According to DFT (r2SCAN), Al₂GaBP₄ (space group R3m) (-1.2% biaxial strain in the (0001) plane) has a static dielectric constant of 10.2. At the r²SCAN+D4 level, Al₂Ga₂PAs₃ (space group Fmm2) (+0.75% biaxial strain in the (001) plane) shows a static dielectric constant of 11.4. According to DFT-PBEsol, ZrCa₆Se₈ (space group Fm3̄m) (-2.4% biaxial strain in the (111) plane) has a static dielectric constant of 13.5. At the DFT (r2SCAN) level, Zn₂Be₂TeS₃ (space group Cm) shows a static dielectric constant of 8.8. According to DFT-PBEsol, LaScSe3 (space group Pnma) (remark: doubtful) has a static dielectric constant of 24.9. At the DFT (r2SCAN) level, Mg₂RbBO₃Br₂ (space group R32) shows a static dielectric constant of 4.2. At the DFT-PBEsol level, Ag2SiSe3 (space group P21/c) (remark: doubtful) shows a static dielectric constant of 12.8. At the r²SCAN+D3(BJ)-ATM level, NbGaBa₂O₆ (space group Fm3̄m) (+3% biaxial strain in the (111) plane) shows a static dielectric constant of 57.1. According to r²SCAN+D3(BJ), Mg2TiSnO6 (space group R3) has a static dielectric constant of 13.8. According to DFT (r2SCAN), Bi₃YO₄Se₂ (space group Amm2) (-0.5% biaxial strain in the (001) plane) has a static dielectric constant of 81.6. According to DFT (r2SCAN), TiCu₃LiTe₄ (space group P4̄3m) (+3% biaxial strain in the (111) plane) has a static dielectric constant of 9.7. According to DFT (r2SCAN), MgLi₂GeS₄ (space group I4̄) has a static dielectric constant of 6.6. At the DFT-PBEsol level, SnCaAg₂Cl₆ (space group R3) shows a static dielectric constant of 13.3. According to DFT-PBEsol, HgRb₄P₂ (space group R3̄m) (remark: doubtful) has a static dielectric constant of 8.5. At the DFT-PBEsol level, K2NiF4-type dicalcium silicate (space group I4/mmm) (+2.4% uniaxial strain along [110], other dimensions held) shows a static dielectric constant of 18.3. At the DFT (r2SCAN) level, germanium dioxide (space group Ima2) (-1% uniaxial strain along [100]) shows a static dielectric constant of 4.1. As measured, unstrained GeO2 (P42/mnm) has a static permittivity of 14.5 (single crystal, in the basal plane, infrared reflectance). According to r²SCAN+D4, GaCuBe₂S₄ (space group I4̄2m) has a static dielectric constant of 8.3. According to DFT-PBEsol, two-layer pseudowollastonite (CaSiO3) (space group C2/c) (-1% biaxial strain in the (001) plane) has a static dielectric constant of 10.0. As measured, unstrained CaSiO3 (α, C2/c) has a static permittivity of 6.82 (ceramic, at microwave frequency). At the DFT-PBEsol level, Na2CaPbCl6 (space group R3) shows a static dielectric constant of 8.5. According to DFT (r2SCAN), HfScSbO₆ (space group P312) has a static dielectric constant of 18.9. At the DFT-PBEsol level, CdHe₂SnF₆ (space group Fm3̄m) shows a static dielectric constant of 5.4. According to DFT-PBEsol, half-Heusler FeTaSb has a static dielectric constant of 35.6. According to r²SCAN+D4, Al₃BN₄ (space group P4̄3m) (-0.5% biaxial strain in the (110) plane) has a static dielectric constant of 9.5. At the DFT-PBEsol level, GaSiCN (space group P3m1) shows a static dielectric constant of 10.4. At the DFT (r2SCAN) level, Zn₄BeSeTe₄ (space group Imm2) (+1.5% biaxial strain in the (001) plane, other dimensions held) shows a static dielectric constant of 10.9. At the DFT-PBEsol level, YInSc₂N₄ (space group R3̄m) shows a static dielectric constant of 51.7. According to DFT-PBEsol, Mg2GeO4 (space group Fd-3m) (+1% biaxial strain in the (001) plane) has a static dielectric constant of 8.8. At the DFT (r2SCAN) level, RhSrO₆I (space group P312) shows a static dielectric constant of 9.0. According to DFT (r2SCAN), CaSnF6 (space group P312) has a static dielectric constant of 5.3. At the DFT-PBEsol level, Al₂Ca₃Te₆ (space group R3) (-1% biaxial strain in the (0001) plane) (remark: doubtful) shows a static dielectric constant of 12.6. According to r²SCAN+D3(BJ)-ATM, CdZn₂Te₃ (space group Cmc2₁) has a static dielectric constant of 10.2. At the r²SCAN+D3(BJ)-ATM level, SrCsCO₃F (space group P6̄m2) (+1.5% biaxial strain in the (11-20) plane, other dimensions held) shows a static dielectric constant of 6.8.